First-principles data

DFT-LDA gives cubic BaTiO3 in No. 221 (+2% biaxial strain parallel to (111)) a computed band gap of 1.46 eV. In the lab, unstrained BaTiO3 (Pm-3m) shows a band gap of 3.41 eV (thermal gap from high-temperature equilibrium conductivity (above 600 C), conductivity minimum vs PO2).

GW (G0W0 from PBE) gives ScAlGa2N4 in No. 6 (strained +1.8% in shear between [001] and [100]) a computed band gap of 3.79 eV.

optB88-vdW gives Ti2Pt3Se10 in No. 164 (+1.2% biaxial strain parallel to (0001)) (remark: doubtful) a density of states within about 0.4 eV of the Fermi level of 0.306 states/eV per atom.

rev-vdW-DF2 gives Ge2Ti2Te5 in No. 164 (uniaxially strained by -1% along [11-20]) a volume of 25.8 Å³/atom.

GGA-PBEsol predicts that SrFeO2 in No. 123 (+0.8% biaxial strain parallel to (001)) has a net magnetic moment of 0.76 μB/atom.

MACE-MPA-0 (machine-learned potential) gives MoSnSi in No. 153 (-2% biaxial strain parallel to (0001)) a volume of 15.9 Å³/atom.

PET-OMAD-S (machine-learned potential) gives PdNiSi2 in No. 4 (+1% biaxial strain parallel to (010)) a volume of 12.7 Å³/atom.

optB88-vdW predicts that IrPtNi6Si8 in No. 6 (remark: doubtful: it includes the strain energy of another functional's geometry) has a formation energy of -0.45 eV/atom.

GGA-PBEsol predicts that LuPO4 in No. 14 has a formation energy of -3.04 eV/atom. Experimentally, LuPO4 (I41/amd) has a formation enthalpy of -1956 kJ/mol (powder, 298.15 K, oxide-melt solution calorimetry).

PET-MAD-S 1.6 (machine-learned potential) gives MoSn3S8 in No. 166 (-1.2% biaxial strain parallel to (0001)) an energy relative to the unstrained cell of 1.808 meV/atom and a mean in-plane stress, positive in tension of -1.042 GPa.

RPBE gives HfZr2GeO8 in No. 25 (remark: doubtful: it includes the strain energy of another functional's geometry) a formation energy of -2.78 eV/atom.

PBEsol+D3(BJ) predicts that an atomically thin sheet of BiSbSTe2 (remark: doubtful) has an electron affinity of 4.05 eV.

WC gives MgAlSi in No. 129 a formation energy of -0.05 eV/atom.

MACE-MPA-0 (machine-learned potential) gives Sr2TiRuO6 in I4/m (+0.5% biaxial strain in the (001) plane) an energy relative to the unstrained cell of 0.455 meV/atom and a mean in-plane stress, positive in tension of 1.157 GPa.

PET-OMat-S (machine-learned potential) predicts that RuCoPd2Si8 in No. 10 (remark: doubtful: it relaxed to a cell whose proportions differ from the given one's by over 8%; without LO-TO splitting) has a highest zone-center phonon frequency of 383 cm-1.

GGA-PBE predicts that NbAl5 in No. 182 (uniaxially strained by -1.6% along [0001]) has an energy relative to the unstrained cell of 1.333 meV/atom and a uniaxial stress, positive in tension of -2.002 GPa.

PET-MAD-S 1.6 (machine-learned potential) gives Al2NP in No. 156 (with the lattice vectors of Ga2NP) a shear modulus (Hill average) of 63.63 GPa, a Young's modulus (Hill average) of 156.4 GPa, an elastic constant C11 of 164.8 GPa, an elastic constant C12 of 44.45 GPa, an elastic constant C13 of 55.37 GPa and an elastic constant C33 of 241.1 GPa.

GGA-PBEsol predicts that FeAs2 in No. 58 has an elastic Debye temperature of 534.5 K. Measurements on FeAs2 (Pnnm) find a Debye temperature of 510 K (single crystal, calorimetric, specific heat).

GGA-PBE gives NaGaO2 in No. 194 a density of 4.040 g/cm³, a mean distance to the nearest neighbour of 2.066 Å, a lattice constant a of 3.068 Å, a lattice constant c of 12.58 Å and a mean distance from the Na site to its 2 nearest neighbours of 2.113 Å. When NaGaO2 (β-NaFeO2 type, Pna21) is measured, the density is 3.91 g/cm³.

GGA-PBEsol gives IrSi in Pm-3m a density of 13.82 g/cm³, a mean distance to the nearest neighbour of 2.581 Å, a lattice constant a of 2.980 Å and a mean distance from the Ir site to its 8 nearest neighbours of 2.581 Å. In experiments on IrSi (Pnma), the density is 13.1 g/cm³.

PET-OMat-S (machine-learned potential) predicts that TiNbCo4Al2 in No. 25 (remark: without LO-TO splitting) has a highest zone-center phonon frequency of 404 cm-1.

PBE+D3(BJ) predicts that Sn2S3Se in No. 156 (+2% biaxial (0001) strain at constant perpendicular cell length) has a mean electron effective mass of 0.37 m_e.

GGA-PBEsol predicts that Pd3Nb2Se8 in No. 55 (at a pressure of 6 GPa) has a lattice constant a of 10.01 Å, a lattice constant b of 14.61 Å, a lattice constant c of 3.457 Å, a density of 7.465 g/cm³, a mean distance to the nearest neighbour of 2.448 Å and a shortest distance from Pd to its first shell of neighbours of 2.376 Å.

GGA-PBEsol predicts that Cu4BN2Cl in No. 123 has a volume of 11.8 Å³/atom.